Calculated properties

- orthorhombic TlTiO(PO4) (space group No. 33): r2SCAN+rVV10 cohesive energy 5.74 eV per atom
- monoclinic K3Nb2AsSe11 (space group No. 9): SCAN calculated energy gap 1.44 eV
- Magnéli phase Ti4O7, structure from r2SCAN with a Hubbard U correction: r2SCAN+U with independent particles and HSE06's gap, where absorption reaches 1 per μm calculated optical gap 1.26 eV; vs measured: Ti4O7 (phase not stated): optical gap 0.25 eV (low-temperature phase, approximate, optical absorption onset)
- B1 PbTe: r2SCANh calculated energy gap 1.41 eV; vs measured: band gap 0.31 eV (cubic, 298 K)
- rhombohedral In(OH)3 (space group No. 148), at the r2SCAN geometry: DD-RSH-CAM with spin-orbit coupling calculated minimum vertical gap between the valence and conduction bands 6.88 eV; vs measured: In(OH)3 (Im-3): band gap 5.15 eV
- Rb3Nb2AsSe11 (space group Cc): vdW-DF3-opt2 enthalpy of formation -0.74 eV per atom
- rutile MnF2: BLYP (remark: the highest of several in any direction) ν_LO(Γ) 440 cm-1
- L12 ZrRh3 (space group Pm-3m): r2SCAN+rVV10 enthalpy of formation -0.74 eV per atom
- rhombohedral LaAlO3 (space group R-3c): LAK elastic constant C33 428 GPa, elastic constant C44 118 GPa, elastic constant C66 125 GPa; vs measured: C33 411 GPa (Brillouin scattering and ultrasound), C44 121 GPa (Brillouin scattering and ultrasound), C66 93 GPa (Brillouin scattering and ultrasound)
- hexagonal Mo5Ge3 (space group No. 193): optB88-vdW magnetization M 0.00 μB per atom
- monoclinic KLuW2O8 (space group No. 15): r2SCAN+D3 (remark: without LO-TO splitting) highest-frequency Γ mode without LO–TO splitting 944 cm-1
- orthorhombic TiOBr (space group No. 59): r2SCAN+D3 (remark: in its own antiferromagnetic order) magnetization M 0.00 μB per atom